## K2Ag2Cr3O11 (space group P1, no. 1), non-spin-polarized
r2SCAN+U results
volume: 16.4 Å³ per atom

## AgMnCl4 (space group Fdd2, no. 43)
r2SCAN+U results
volume: 22.9 Å³ per atom

## Li4GeS4 (space group P4_2/nmc, no. 137)
r²SCAN results
volume: 19.8 Å³ per atom
lab value: Li4GeS4 (Pnma): volume = 18.59 Å³/atom (diffraction)

## CsPF6 (space group R-3, no. 148)
r²SCAN results
volume: 16.1 Å³ per atom

## UFeSi2 (space group P2_1/m, no. 11), non-spin-polarized
r²SCAN results
volume: 15.5 Å³ per atom

## SrAu2O4 (space group I4_1/a, no. 88)
PBE results
volume: 14.5 Å³ per atom
lab value: volume = 13.88 Å³/atom (diffraction)

## NaCr3O8 (space group C2/m, no. 12)
r²SCAN results
volume: 13.1 Å³ per atom

## NaLa2RuO6 (space group P21/c)
r²SCAN results
volume: 13.3 Å³ per atom
lab value: volume = 13.24 Å³/atom (diffraction)

## Cs2AuSn (space group P-42m, no. 111)
r²SCAN results
volume: 44.5 Å³ per atom

## MnTiCl5 (space group P2/c, no. 13)
r2SCAN+U results
volume: 25.2 Å³ per atom

## Ta3NbB4S2 (space group P3m1, no. 156)
r2SCAN+rVV10 results
volume: 13.3 Å³ per atom

## tetragonal Sr3Ru2O7
r²SCAN results
volume: 13.1 Å³ per atom
lab value: volume = 12.96 Å³/atom (diffraction)